Computed values

tetragonal ordered Fe4CoSn0.5Ge0.5 [I4/mmm] / HSE / magnetic moment: 2.3 Bohr magnetons per atom
tetragonal ordered In0.25Al0.75P0.5As0.5 [P-4m2], uniaxial strain ∥ [110]: +2% / r²SCAN (remark: without LO-TO splitting) / maximum zone-center phonon frequency (no LO-TO splitting): 422 cm⁻¹
Pd2Cu2InSn [I4mm], +0.8% biaxial strain in the (110) plane / r²SCAN / theoretical energy gap: 0.0 eV
Bi4O7 [P-1], -2% biaxial strain in the (001) plane / r²SCAN / cell parameter a: 6.632 angstrom / cell length b: 6.870 angstrom / unit-cell parameter c: 7.896 angstrom / ρ_calc: 9.394 g cm⁻³ / mean nearest-neighbor separation: 2.129 angstrom / distance from oxygen to the closest atom in its first coordination shell: 2.048 angstrom [lab value: Bi4O7 (P-1): a = 6.725, b = 6.995, c = 7.796 Å (295 K, synchrotron and neutron powder diffraction, on the paper's own axes)]
triclinic GeTeI [P-1] / r2SCAN+D3(BJ) / ρ_calc: 4.923 g cm⁻³ / mean nearest-neighbor separation: 2.528 angstrom / average distance from Ge to its 4 nearest neighbors: 2.547 angstrom
ZrSnSe4 [P-1] / HSE06+D3(BJ) / mean atomic volume: 24 A^3/atom
tetragonal SrGa2Te4 [I422] / GGA-PBEsol / E_form: -0.7 eV atom⁻¹
RbPtO6I [P312], -0.8% biaxial strain in the (11-20) plane / r²SCAN / mean atomic volume: 16 A^3/atom
La2CoCuC [P4/mmm] / HSE / softest optical mode frequency at q = 0 (negative if unstable): 29.35 cm⁻¹
wurtzite CdSe [P63mc], -1% biaxial strain in the (10-10) plane / HSE / theoretical direct band gap: 1.575 eV [lab value: unstrained CdSe (hexagonal, P63mc): band gap 1.7 eV]
monoclinic ZrS3 [P21/m], uniaxial strain ∥ [100]: -2% / HSE06+D3 / d_max from Zr to its first coordination shell: 2.678 angstrom / mean transverse strain ε_trans: 0.321 %
LaCu2GeSi [I4mm] / vdW-DF3-opt2 / mean atomic volume: 17 A^3/atom
rhombohedral Zr2VFe3 [R-3m] / PET-OMat-S (machine-learned potential) / mean atomic volume: 15 A^3/atom
orthorhombic Pd5Ag3 [Cmmm], uniaxial strain ∥ [010]: +1.6% / PET-OMAD-S (machine-learned potential) / softest optical mode frequency at q = 0 (negative if unstable): 92.06 cm⁻¹
orthorhombic SnSi3CGe3 [Amm2] / GGA-PBEsol (remark: without LO-TO splitting) / maximum zone-center phonon frequency (no LO-TO splitting): 640 cm⁻¹
orthorhombic La3Y3Zn3Mg2Al [Imm2] / r2SCAN+SOC / mean atomic volume: 26 A^3/atom